Computed values

## TaBaO3 [P6_3/mmc]
DFT (r2SCAN) results
density: 8.582 g/cm³
mean distance to the nearest neighbour: 2.202 Å
lattice constant a: 5.913 Å
lattice constant c: 14.04 Å
mean distance from the Ta site to its 6 nearest neighbours: 2.055 Å

## InScY6N8 [P2/m], uniaxial strain ∥ [100]: +0.8%
DFT (PBEsol) results
electron effective mass: 0.21 electron masses

## Sn3As4 [P-43m], pressure: 2 GPa
DFT (r2SCAN) results
computed smallest direct gap: 0.968 eV

## Cu3K2RbAs2 [R-3m]
DFT (LDA) results
electron effective mass: 0.39 electron masses

## ε-Mn, 10 GPa, hcp starting geometry
hybrid DFT (HSE06) results
remark: doubtful: it includes the strain energy of another functional's geometry
enthalpy relative to the P63/mmc structure: 53.91 meV/atom

## Ni3Pt4VSi4 [Pm]
DFT (PBEsol) results
volume: 12.8 Å³ per atom

## FePbIn2Cl6 [R-3]
DFT (PBEsol) results
volume: 27.0 Å³ per atom

## C6H3I3 [P2_12_12_1], pressure: 4.5 GPa
rev-vdW-DF2 results
hole mass (harmonic mean over directions): 1.068 m_e

## Ni9Co2As [P4/mmm]
PET-OMat-S (machine-learned potential) results
remark: without LO-TO splitting
highest zone-center phonon: 272 cm⁻¹

## C2HgN2O2 [Cmce]
evGW0@r2SCAN results
computed smallest direct gap: 6.452 eV
measured: optical gap = 4.4 eV (optical measurement)

## HgSc4P4Te [R3m], on the lattice of HgIn4P4Te
hybrid DFT (HSE06) results
computed band gap: 0.74 eV

## Ag2SiS3 [Cmc2_1]
hybrid DFT (HSE06) results
formation energy: -0.46 eV per atom

## BiBa3As4 [Immm], uniaxial strain ∥ [001]: +1.5%
DFT (PBEsol) results
energy relative to the unstrained cell: 0.937 meV/atom
uniaxial stress, positive in tension: 0.661 GPa

## MnLaNP [P4/nmm]
DFT (PBEsol) results
volume: 14.5 Å³ per atom

## C10H16N4O4 [P2_1/c], pressure: 3 GPa
PET-OMat-S+D3(BJ) (machine-learned potential) results
remark: without LO-TO splitting
highest zone-center phonon: 3165 cm⁻¹

## PbAu3La4 [Pmm2]
DFT (PBEsol) results
lowest optical phonon at the zone centre (negative if imaginary): 21.58 cm⁻¹

## SrGeBr6 [R-3m]
PET-MAD-S 1.6 (machine-learned potential) results
elastic constant C11: 8.57 GPa
elastic constant C12: 3.73 GPa
elastic constant C13: 9.08 GPa
elastic constant C33: 53.33 GPa
elastic constant C44: 6.08 GPa

## 2H-MoTe2 [P6_3/mmc], +1.5% [11-20]/[0001] shear strain
DD-r2SCANH results
computed smallest direct gap: 1.309 eV
measured: unstrained MoTe2 (P63/mmc): smallest direct gap = 1.06 eV (spectroscopic ellipsometry)

## InGaZnO4 [R3m], -1.5% biaxial strain in the (11-20) plane
DFT (PBEsol) results
electron effective mass: 0.19 electron masses
measured: unstrained InGaZnO4 (amorphous): electron mass = 0.34 m_e

## FeMg5S6 [C2/m]
TASK results
largest spin moment on one atom: 3.622 μB

## tetragonal TiCaO3, uniaxial strain ∥ [110]: +1.5%
DFT (r2SCAN) results
lowest optical phonon at the zone centre (negative if imaginary): -140.7 cm⁻¹

## TaNbWMo [F-43m]
DFT (PBEsol) results
volume: 16.4 Å³ per atom

## Sn2Ru2Sr [I4/mmm]
MACE-MPA-0 (machine-learned potential) results
elastic constant C44: 35.11 GPa
Poisson's ratio (Hill average): 0.341
longitudinal speed of sound in a polycrystal: 4.224 km/s
transverse speed of sound in a polycrystal: 2.076 km/s
elastic Debye temperature: 243.7 K

## La5P4Sb [C2/m], +1% biaxial strain in the (001) plane, other dimensions held
DFT (r2SCAN) results
density of states within about 0.2 eV of the Fermi level: 0.083 states/eV per atom